Computed values

crystal & space group & system & method & remark & result & observed \\
\hline
ordered Pd$_3$Ga$_{0.5}$Al$_{0.5}$ & P4/mmm & (113) facet & r²SCAN & - & vacuum work function 4.76 eV & - \\
Y3AsSe2 & Immm & - & linear response in PBEsol & - & electron-phonon coupling parameter λ$_{el}$-ph 0.38 & - \\
CuMn$_2$Te$_4$ & Fd$\bar{3}$m & - & r²SCAN & - & bulk modulus K 54 GPa & - \\
Be$_4$CsP$_3$ & P4/mmm & - & r²SCAN+rVV10 & - & calculated bandgap energy 1.11 eV & - \\
AlBiCdTe & Pmn2$_1$ & - & r²SCAN & - & theoretical density 5.90 g/cm3; energy relative to competing phases -1 meV/atom; cohesive energy E$_c$ 2.59 eV/atom & - \\
KMgP & P4/nmm & temperature: 300, carriers: electrons, doping: 19 & AMSET in r²SCAN & - & electron mobility at 300 K (AMSET) 117 cm2/V·s; thermoelectric power from AMSET for 10¹⁹ electrons/cm³ at 300 K -138 μV K⁻¹; n-type PF_max at 300 K calculated with AMSET 5.1 μW/(cm K²) & - \\
As4O5Cl2 & P21/c & - & an optimally tuned hybrid (PBE-based, with a spin-orbit correction) & - & calculated E$_g$^dir − E$_g$ (optimally tuned hybrid) 0.00 eV & - \\
Ba2CuZn & P63/mmc & - & phonons alone in r²SCAN, at 300 K & - & electron mean free path λ at 300 K (r2SCAN, with any SOC correction) 4.8 nm; resistivity due to phonon scattering at 300 K, calculated with the r2SCAN functional and any correction for spin-orbit interaction 48.18 μΩ cm & - \\
YbHg2 & P6/mmm & (10-12) surface & r²SCAN & - & surface formation energy 0.77 J/m2 & - \\
high-pressure orthorhombic iron tetraphosphide & - & - & r²SCAN+rVV10 & - & formation energy from the elements -0.35 eV/atom & - \\
CuGaSe$_4$Si & I$\bar{4}$ & - & HSE & - & calculated min. direct gap 2.64 eV & - \\
Rh$_3$Se$_8$ & R$\bar{3}$ & - & anisotropic Eliashberg theory in r²SCAN & - & T$_c$ (anisotropic Eliashberg, r2SCAN, any SOC correction included) 0.0 K & - \\
wurtzite-stannite copper zinc silicon selenide & - & - & r²SCANh & - & net magnetic moment μ 0.00 Bohr magnetons per atom & - \\
zeta-phase C$_3$Ta$_4$ & - & - & r²SCAN & - & r2SCAN electron-phonon resistivity at 300 K in the lowest-resistivity direction 19.30 μΩ cm & - \\
C$_2$FY$_4$ & R$\bar{3}$m & temperature: 300 & Boltzmann equation in PET-MAD, on a structure that the potential relaxed and DFT didn't & without scattering by electrons; metallic, and in good metals electrons carry most of the heat; the lattice part leaves out scattering by electrons, so may be too high & MLIP-BTE ⟨κ$_{lat}$⟩ at 300 K 4.13 W/(m K); MLIP-BTE lattice thermal conductivity κ$_L$ in the best-conducting direction at 300 K 5.35 W/(m K); lattice contribution to the thermal conductivity at 300 K, minimized over direction (Boltzmann equation, ML interatomic potential) 1.70 W/(m K); max/min LTC anisotropy at 300 K (MLIP-BTE) 3.15; average isotopically pure lattice thermal conductivity at 300 K (BTE, machine-learning potential) 4.14 W/(m K); MLIP lattice thermal conductivity in the a direction at 300 K from the phonon BTE 5.35 W/(m K) & - \\
AlIn$_2$P$_3$ & I$\bar{4}$m2 & - & r²SCAN+rVV10 & - & max. principal κ$_L$ (300 K, BTE, r2SCAN) 38.56 W/(m K) & - \\
δ-aluminum oxyhydroxide & Pmn2$_1$ & temperature: 300 & Boltzmann equation in the hybrid HSE06 & - & HSE06-BTE ⟨κ$_l$⟩ at 300 K 27.50 W/(m K); lattice thermal conductivity along the least conductive direction at 300 K (BTE, HSE06) 21.07 W/(m K); ratio of largest to smallest principal lattice thermal conductivity at 300 K from the phonon Boltzmann equation at the HSE06 level 1.83; phonon ⟨Γ/ω⟩ at 300 K (HSE06, BTE) 0.70 %; off-diagonal share of the lattice thermal conductivity at 300 K in an HSE06 BTE calculation 1.00 % & thermal conductivity = 10.9 W/(m K) (polycrystal, 295 K, time-domain thermoreflectance) \\
AsMgPSn & I2$_1$2$_1$2$_1$ & - & HSE & - & formation energy from the elements -0.38 eV/atom & - \\
Ta6O & C2/m & (13-1) surface & r²SCAN & - & vacuum work function 4.58 eV & - \\
OsTm$_3$ & Pnma & - & linear response in r²SCAN & - & e-ph coupling parameter λ from the r²SCAN meta-GGA 0.40 & - \\
LaMgCu & P-62m & - & linear response in PBEsol & - & electron-phonon coupling parameter λ$_{el}$-ph 0.76 & - \\
Rb2SiAs2 & Ibam & - & TASK & - & calculated E$_g$,dir^TASK − E$_g$,fund^TASK 0.48 eV & - \\
BaS$_4$Sn$_3$ & P2$_1$/c & temperature: 900, bands: hse06, carriers: holes, doping: 19 & AMSET without the carriers' screening of phonons (r²SCAN's bands fitted to HSE06's, with spin-orbit coupling) & - & hole mobility at 900 K (AMSET) 3 cm2/V·s; μ$_h$ (AMSET, 900 K, second-best axis) 2 cm2/V·s; ratio of POP to total scattering rate for holes in the pristine crystal at T = 900 K 98 %; intrinsic hole–polar-phonon scattering rate at 900 K 519.7 per ps; hole mobility at p = 10¹⁹ cm⁻³ and 900 K (AMSET) 3 cm2/V·s; σ (p = 10¹⁹ cm⁻³, 900 K, AMSET) 5 S/cm & - \\
Fe$_5$Ir$_3$ & P4/mmm & - & r²SCAN & - & V/N 13.2 Å^3/atom & - \\